DFT results

At the r2SCAN+D3(BJ) level, ordered Ga0.75Al0.25Te0.125Se0.875 in P3m1 (under biaxial strain of +0.5% in the (10-10) plane) (remark: doubtful) shows a mean electron mass of 0.48 electron masses.
At the PBEsol level, a 2D sheet of SnNb3S8 shows a mean distance to the nearest neighbour of 2.472 Å, a height between the outermost atoms of 2.910 Å, a lattice constant a of 7.034 Å and a mean distance from the Nb site to its 6 nearest neighbours of 2.469 Å.
At the PET-MAD-S 1.6+D3(BJ) (machine-learned potential) level, NaKGeF6 in F-43m shows an energy of formation of -3.00 eV per atom.
According to rSCAN, HfLi5P3 in C2/c (remark: doubtful: it includes the strain energy of another functional's geometry) has an energy of formation of -0.92 eV per atom.
At the MACE-MPA-0 (machine-learned potential) level, silicon(IV) oxide (SiO2) in P1 shows a volume of 17.5 Å³ per atom. In experiments on it, the volume is 14.74 Å³/atom (diffraction).
According to MACE-MPA-0+D3(BJ) (machine-learned potential), ScGa3O6 in Cm has an energy of formation of -2.50 eV per atom.
According to MACE-MPA-0 (machine-learned potential), yttrium orthoscandate (YScO3) in Pm-3m has an energy of formation of -3.21 eV per atom.
At the GLLB-SC level, zinc(II) sulfide (ZnS) in P63mc (in the ZnSe lattice) shows a calculated smallest direct gap of 2.944 eV. In the lab, unstrained ZnS (2H, P63mc) shows a band gap of 3.91 eV (2 K, gap at Gamma).
At the PET-OMat-S (machine-learned potential) level, In7GaAsSb7 in R3m (-1.2% uniaxial strain along [0001]) shows a volume of 34.7 Å³ per atom.
According to PBEsol, wurtzite aluminium nitride in P63mc has a volume of 10.5 Å³ per atom. In experiments on it, the volume is 10.43 Å³/atom (diffraction).
At the LDA level, MoF in Fm-3m (at 10 GPa) shows a density of states within about 0.2 eV of the Fermi level of 1.523 states/eV per atom and a mean Fermi velocity of 3.600 10⁵ m/s.
At the WC level, V3HfN4 in Pm-3m shows a density of states within about 0.2 eV of the Fermi level of 0.823 states/eV per atom.
According to r2SCAN, Si2CGe in P3m1 has a density of states within about 0.4 eV of the Fermi level of 0.152 states/eV per atom.
At the SevenNet-l3i5 (machine-learned potential) level, Nb2TaTi2N5 in C2/m shows a shear modulus (Hill average) of 97.29 GPa and a Young's modulus (Hill average) of 263.4 GPa.
According to SCAN, A15 Mo3Si in Pm-3n (-2% biaxial strain in the (110) plane) (remark: doubtful) has a density of states within about 0.2 eV of the Fermi level of 0.397 states/eV per atom.
At the HSE06@PBE level, ordered SrBiO2Br0.5Cl0.5 in Amm2 shows a calculated band gap of 4.37 eV.
According to GLLB-SC, ordered Ge0.25Si0.75O2 in P2/m (+2% biaxial strain in (001), no Poisson relaxation) has a calculated band gap of 5.29 eV.
According to MACE-MPA-0 (machine-learned potential), a 2D sheet of ZrSSe has a mean in-plane Young's modulus of the sheet of 63.69 N/m.
According to LDA, Al2InScAs4 in P3m1 (under biaxial strain of +1.5% in the (0001) plane) has a mean electron mass of 0.79 electron masses.
According to r2SCAN, Ti2FeMnO6 in R3 (remark: not the ground state) has a net moment of 0.90 μB per atom.
According to PBE, Li2PdO2 in C2/m has a density of 4.789 g/cm³, a mean distance to the nearest neighbour of 1.997 Å, a lattice constant a of 4.987 Å, a lattice constant b of 8.867 Å, a lattice constant c of 4.951 Å and a β of the conventional cell of 105.2 °. As measured, Li2PdO2 (phase not stated) has a density of 4.87 g/cm³ (orthorhombic).
According to MS2, tungsten monosulfide (WS) in P-6m2 has an energy of formation of 0.22 eV per atom.
At the optB88-vdW level, hcp Al in P63/mmc shows an elastic constant C13 of 50.60 GPa, an elastic constant C33 of 83.64 GPa and an elastic constant C44 of 2.86 GPa.
At the HSEsol level, Cs2Fe2Cl3I3 in Cm shows a largest spin moment on one atom of 3.641 μB.
At the r2SCAN level, ordered Zr0.5Ti0.5 in Pm-3m shows a density of states within about 0.2 eV of the Fermi level of 2.127 states/eV per atom and a mean Fermi velocity of 3.125 10⁵ m/s.
According to WC, Hf3NbN4 in R-3m (-3% biaxial strain in the (0001) plane, other dimensions held) (remark: doubtful) has a density of states within about 0.2 eV of the Fermi level of 0.337 states/eV per atom.
According to PBE, cubic perovskite barium ruthenium trioxide in Pm-3m has a density of 7.118 g/cm³, a mean distance to the nearest neighbour of 2.197 Å, a lattice constant a of 4.058 Å and a mean distance from the Ba site to its 12 nearest neighbours of 2.869 Å. When BaRuO3 (Pm-3m) is measured, a = 4.006 Å (powder X-ray diffraction).
At the rev-vdW-DF2 level, ordered MnGeSe1.5Te0.5 in Pm (-0.8% strain applied along the [100] axis) shows a net moment of 1.19 μB per atom.
At the optB88-vdW level, TiTaC2 in P4/mmm shows a density of states within about 0.2 eV of the Fermi level of 0.303 states/eV per atom, a mean Fermi velocity of 6.763 10⁵ m/s, a shear modulus (Hill average) of 214.0 GPa, a Young's modulus (Hill average) of 515.9 GPa, an elastic constant C11 of 567.5 GPa and an elastic constant C12 of 181.2 GPa.
At the PBE level, CaMg2Bi2 in P-3m1 (-0.5% biaxial strain in the (0001) plane) shows a calculated band gap of 0.63 eV.
According to PBEsol, ordered In0.5Ga0.5As0.75Sb0.25 in Pm (under biaxial strain of +3% in the (001) plane) has a lattice constant a of 6.135 Å, a lattice constant b of 4.344 Å, a lattice constant c of 8.372 Å, a density of 5.325 g/cm³, a mean distance to the nearest neighbour of 2.549 Å and a shortest distance from In to its first shell of neighbours of 2.654 Å.
According to r2SCAN+D3(BJ), ZnSn2CuO4 in P4mm (at 2 gigapascals) has a density of states within about 0.2 eV of the Fermi level of 0.201 states/eV per atom.